Simulation summary

At the DFT-r2SCAN level, orthorhombic CsRhAuGe₂ [F222, no. 22] shows a net magnetic moment μ of 0.00 μ_B/atom. According to DFT-r2SCAN, orthorhombic SrCu₆In₆ [Immm, no. 71] has a crystal density of 8.22 g/cm^3, an energy relative to the most stable decomposition products of 59 meV per atom, an atomization energy per atom of 3.18 eV atom⁻¹ and a total density of states (TDOS) at E_F of 0.29 per eV per atom. According to DFT-r2SCAN, orthorhombic PdGeO₃ [Pmma, no. 51] has a calculated minimum direct energy gap of 1.54 eV. According to DFT-r2SCAN, hexagonal ScCo₂ [P6₃/mmc, no. 194] has a shear modulus G of 20 GPa and a Young's modulus (Y) of 58 GPa. According to DFT-r2SCAN, the (031) surface of Li3Ti3Nb5Co8Si8 [Amm2] (no spin) (remark: may be polar) has a surface formation energy of 2.43 J m-2. At the DFT-r2SCAN level, monoclinic Sr₂Ca₇N₆ [Cm, no. 8] shows a crystal density of 3.31 g/cm^3, an energy relative to the most stable decomposition products of 37 meV per atom and an atomization energy per atom of 3.99 eV atom⁻¹. According to r²SCAN+rVV10, trigonal RbPa₃O₈ [P3̄m1, no. 164] has a crystal density of 8.47 g/cm^3 and an atomization energy per atom of 7.28 eV atom⁻¹. According to r²SCAN+rVV10, orthorhombic germanium diiodide (GeI₂) [Fddd, no. 70] has a cell volume per atom of 35.7 Å^3/atom. As measured, GeI2 (P-6m2) has a volume of 32.94 Å³/atom (diffraction).